DFT results

formula & symmetry & case & theory & remark & result & measured \\
\hline
N$_2$WZr & No. 187 & arsenic-on-nitrogen substitution (As$_{N}$) (next to 3 W and 2 Zr), site fraction 1/16 & DFT (PBEsol) & - & DOS within ~0.4 eV of E$_F$ 0.445 states/eV per atom & - \\
B19 IrMo & - & - & PET-OMAD-S (machine-learned potential) & - & cell volume per atom 14.5 A^3/atom & volume 14.64 Å³/atom (diffraction) \\
MoSTe$_7$W$_3$ & No. 6 & two-dimensional (2D) nanosheet, 1-layer-thick film & PBE+rVV10L & doubtful: it includes the strain energy of another functional's geometry & ΔH$_f$ -0.11 eV atom⁻¹ & - \\
F$_5$K$_2$Na$_3$ & No. 166 & neutral hydrogen interstitial (H$_{i}$), vs. pure elements, 30 atoms/cell & SevenNet-l3i5 (machine-learned potential) & - & formation enthalpy 2.95 eV & - \\
Pb5S4Te & C2/m & (010) surface, 4.3 Å film & DFT (PBE) & - & surface formation energy 0.15 J/m² & - \\
GeSb$_2$Se$_4$ & No. 160 & two-dimensional (2D) nanosheet, 1-layer-thick film & rev-vdW-DF2 & doubtful & ionization potential (IP) 5.05 eV & - \\
AgAuP$_2$Sr$_2$ & No. 187 & neutral phosphorus-on-silver antisite defect (P$_{Ag}$), vs. pure elements, 24 atoms/cell & SevenNet-0 (machine-learned potential) & - & formation enthalpy 0.38 eV & - \\
HfPt$_2$SSe$_5$ & No. 8 & two-dimensional (2D) nanosheet, 2-layer slab & vdW-DF-C09 & doubtful: the cells may differ in a second way, such as a distortion that only some of them made, so their differences needn't come from the stated change & EA 4.90 eV & - \\
FePbRu$_2$ & No. 225 & (110) surface, 8.8 Å thick film & DFT (PBEsol) & - & nearest-neighbor distance averaged over all atoms 2.557 angstrom; vertical distance between the film's topmost and bottommost nuclei 7.613 angstrom; shortest interatomic distance 2.489 angstrom & - \\
GeLi$_4$O$_2$S$_2$ & No. 63 & - & DFT (PBE) & doubtful & electron effective mass m* 0.75 m_e & - \\
As$_2$Na$_2$Pd & No. 63 & (100) surface, 6.0 Å thick film & DFT (PBEsol) & - & ionization potential (IP) 2.43 eV & - \\
rock-salt INa & - & - & rSCAN & - & calculated band gap 4.36 eV & band gap 5.9 eV (300 K, Tl-activated scintillator) \\
BrPV & No. 186 & chlorine-on-bromine substitution (Cl$_{Br}$), site fraction 1/8 & PET-OMat-S (machine-learned potential) & doubtful: it includes the strain energy of another functional's geometry & ΔE$_{sub}$ -0.62 eV & - \\
Mg$_3$O$_4$Zn & No. 166 & - & DFT (PBE) & - & a-axis length 3.022 angstrom; c-axis length 29.55 angstrom & - \\
As$_2$Te$_3$ & - & neutral tellurium-on-arsenic antisite defect (Te$_{As}$) in a sheet, 30-atom simulation cell & HSE06@PBE & doubtful & EA 3.84 eV & - \\
Sc2GaAlO6 & R3 & Zr substituting for Sc (site 2 of 2), 1 in 8 & DFT-LDA & doubtful & net spin magnetization integrated over the cell 0.477 μ_B; largest local magnetic moment (spin contribution) 0.150 μ_B & - \\
BrNNa$_2$ & No. 187 & oxygen-on-nitrogen substitution (O$_{N}$), site fraction 1/8 & DFT-LDA & doubtful: it includes the strain energy of another functional's geometry & ΔE$_{sub}$ -1.78 eV & - \\
Al$_2$NbRu$_4$Ti & No. 166 & - & DFT (PBE) & - & DOS within ~0.2 eV of E$_F$ 0.563 states/eV per atom; arithmetic mean of the Voigt and Reuss shear moduli 102.5 GPa; Young's modulus (Voigt–Reuss–Hill average) 266.1 GPa; elastic modulus C$_{11}$ 355.7 GPa; elastic modulus C$_{12}$ 151.3 GPa; elastic modulus C$_{13}$ 150.9 GPa & - \\
CaI$_6$LaNa & No. 149 & - & DFT (PBE) & - & ΔH$_f$ -1.60 eV atom⁻¹ & - \\
rhombohedral In$_2$O$_3$ & - & (0001) surface, 7.3 Å thick film & HSE06@PBE & - & EA 4.65 eV & In2O3 (Ia-3): electron affinity 4.5 eV \\
Al$_2$As$_3$Ga & No. 156 & (11$\bar{2}$0) surface, 4.0 Å thick film & DFT (PBEsol) & - & EA 3.79 eV & - \\
GaIn$_2$Sb$_3$ & No. 119 & (100) surface, 6.8 Å thick film & DFT-LDA & doubtful: it includes the strain energy of another functional's geometry & surface formation energy 0.61 J/m² & - \\
GaInSb$_2$ & No. 8 & zinc-on-gallium substitution (Zn$_{Ga}$) (6-fold site), site fraction 1/8 & DFT-LDA & - & DOS within ~0.4 eV of E$_F$ 0.402 states/eV per atom & - \\
L12 LaSn$_3$ & - & (111) surface, 11.1 Å thick film & DFT (PBE) & doubtful & DOS within ~0.2 eV of E$_F$ 0.475 states/eV per atom & - \\
wurtzite InN & P63mc & (10-10) surface, 9.2 Å film & DFT (PBE) & - & ionization potential (IP) 4.99 eV & - \\
Mo3CrN4 & P-6m2 & (11-20) surface, 4.2 Å film & r2SCAN meta-GGA & doubtful & work function Φ 4.07 eV & - \\
AlGaInP$_3$ & No. 8 & (010) surface, 7.9 Å thick film & WC & - & EA 4.09 eV & - \\
Co$_5$Cu$_2$Ni & No. 10 & - & DFT (PBEsol) & - & cell volume per atom 10.6 A^3/atom & - \\
Cd$_5$S$_3$Se$_2$ & No. 160 & (11$\bar{2}$0) surface, 8.4 Å thick film & DFT-LDA & - & ionization potential (IP) 6.07 eV & - \\
Mo & No. 229 & (111) surface, 3.6 Å thick film & BLYP & - & surface formation energy 2.43 J/m² & Mo (bcc, Im-3m): mean surface energy 2.2 J/m² \\
CrB-type GeY & - & (010) surface, 10.8 Å thick film & PW91 & doubtful: it includes the strain energy of another functional's geometry & surface formation energy 0.95 J/m² & - \\
Sb$_2$SnTe$_4$ & No. 166 & two-dimensional (2D) nanosheet, 2-layer slab & DFT (PBE) & - & calculated minimum direct band gap 0.358 eV & - \\